First-principles data

We ran hybrid DFT (HSE06) on tetragonal Ba2TiRuO6 [P4/mmm, no. 123] (ordered, space group P4/mmm, 67% unlike pairs) and found that its calculated bandgap energy is 0.00 eV.
We ran HISS on tetragonal ZrVNbSb [I4/mmm, no. 139] and found that its calculated bandgap energy is 0.00 eV.
When TaRu2P2 [P-3m1] (on the lattice of TaNi2P2) is calculated with hybrid DFT (HSE06), the calculated bandgap energy is 0.00 eV.
When In2AlGa3Se6 [P-1] (P-1 order with 40% unlike pairs) is calculated with r²SCAN+D3(BJ), the calculated bandgap energy is 1.25 eV.
When cubic WCd6 [Fm-3m, no. 225] is calculated with DFT (r2SCAN), the calculated bandgap energy is 0.00 eV.
When trigonal ZrNb3C2P2 [P3m1, no. 156] is calculated with r²SCAN+rVV10+SOC, the calculated bandgap energy is 0.00 eV.
We ran HSE06+D3 on monoclinic C16H10HgN4S4 [C2, no. 5] ((001) plane strained biaxially by -1.6%) and found that its calculated bandgap energy is 3.52 eV.
When TlAsP2Se6 [P21] is calculated with MN15, the calculated bandgap energy is 3.22 eV.
We ran DFT-PBEsol on orthorhombic Ba4SrCaN2Bi2 [Cmmm, no. 65] and found that its calculated bandgap energy is 0.00 eV.
When orthorhombic Na2PtS2 [Immm, no. 71] is calculated with optPBE-vdW, the calculated bandgap energy is 0.67 eV.
We ran HSEsol on tetragonal FeRuPt4Ni4 [P4mm, no. 99] ((110) plane strained biaxially by +1.5%) and found that its calculated bandgap energy is 0.00 eV.
We ran hybrid DFT (HSE06) on Hf3Ti3Ir2 [R32] and found that its calculated bandgap energy is 0.00 eV.
When PdSe2 [Pa-3] (+1% uniaxial strain along [010]) is calculated with hybrid DFT (HSE06), the calculated bandgap energy is 0.00 eV. When unstrained PdSe2 (layered pentagonal, Pbca) is measured, the band gap is 0.5 eV (optical transmission and reflection).
We ran M06-SX on Te2Se [R3m] (at 1.5 GPa) and found that its calculated bandgap energy is 0.89 eV.
We ran hybrid DFT (HSE06) on monoclinic Sr2NbN3 [C2/c, no. 15] (under biaxial strain of +2% in the (001) plane, other dimensions fixed) and found that its calculated bandgap energy is 3.43 eV.
We ran TM on hexagonal MnMoF6 [P63/mmc, no. 194] and found that its calculated bandgap energy is 0.00 eV.
When cubic ScAlBr6 [Fm-3m, no. 225] (at the lattice parameters of ScGaBr6) is calculated with hybrid DFT (HSE06), the calculated bandgap energy is 2.46 eV.
When monoclinic CCl3F3Si [C2/m, no. 12] is calculated with DSH, the calculated bandgap energy is 10.83 eV.
When rhombohedral Sn2GeS6 [R-3, no. 148] is calculated with DFT (r2SCAN), the calculated bandgap energy is 1.52 eV.
We ran SG4 on monoclinic TaNbI6Br2 [C2, no. 5] (+0.75% uniaxial strain parallel to [010]) and found that its calculated bandgap energy is 0.35 eV.
We ran TPSS on trigonal dititanium carbide [P-3m1, no. 164] and found that its calculated bandgap energy is 0.00 eV.
We ran sX-LDA on triclinic Sn2Te3 [P1, no. 1] ((001) plane strained biaxially by +1%) and found that its calculated bandgap energy is 0.49 eV.
We ran HSE06+D3 on C6H12N3OP [R3m] (at 4 GPa) and found that its calculated bandgap energy is 5.47 eV.
When tetragonal Mn2Ir2Co2GaSi [P-4m2, no. 115] is calculated with hybrid DFT (HSE06), the calculated bandgap energy is 0.00 eV.
When monoclinic C6F4I2 [P21/c, no. 14] is calculated with DD-r²SCANH, the calculated bandgap energy is 5.47 eV.
When monoclinic Sn4S6TeSe [Pm, no. 6] is calculated with DFT (LDA), the calculated bandgap energy is 0.00 eV.
We ran DFT (LDA) on monoclinic ZrPt3Ge2Si2 [Pm, no. 6] (at the lattice parameters of ZrNi3Ge2Si2) and found that its calculated bandgap energy is 0.00 eV.
When SrHOF [P63mc] is calculated with revM06, the calculated bandgap energy is 8.06 eV.
We ran HSE06+D3(BJ) on trigonal VPtSSe3 [P3m1, no. 156] (at the lattice parameters of TaPtSSe3) and found that its calculated bandgap energy is 0.00 eV.
When monoclinic RbLiCuAs [P21/m, no. 11] ((001) plane strained biaxially by +3%) is calculated with DFT (r2SCAN), the calculated bandgap energy is 0.68 eV.
When orthorhombic Ag3VSe4 [Imm2, no. 44] is calculated with hybrid DFT (HSE06), the calculated bandgap energy is 0.00 eV.
We ran revM06 on triclinic C2H5NO2 [P1, no. 1] (4 GPa) and found that its calculated bandgap energy is 8.91 eV.